Computed values

When moissanite-6H (SiC) is calculated with GFN1-xTB (tight binding) (remark: without LO-TO splitting), the highest-frequency Γ mode without LO–TO splitting is 773 1/cm. In the lab, SiC (3C (zinc blende), F-43m) shows a highest zone-centre phonon of 797.5 cm⁻¹ (292 K, FTIR reflectance).

We ran DFT (LDA) on a sheet of VPBr and found that its density of electronic states g(E) within roughly 0.2 eV on either side of the Fermi level is 1.031 states/eV per atom.

When 4H-GeC [P63mc] (+2% biaxial strain in the (0001) plane) is calculated with DFT-r2SCAN, the cell length a is 3.292 Å, the lattice constant c is 10.54 Å, the mass density is 5.684 g cm⁻³, the mean nearest-neighbour (NN) spacing is 1.987 Å, the distance from carbon to the closest atom in its first coordination shell is 1.981 Å and the largest C–ligand distance in the first coordination shell is 2.009 Å.

When Co3In2P2 [R-3m] is calculated with DFT-PBEsol, the density of electronic states g(E) within roughly 0.2 eV on either side of the Fermi level is 0.937 states/eV per atom.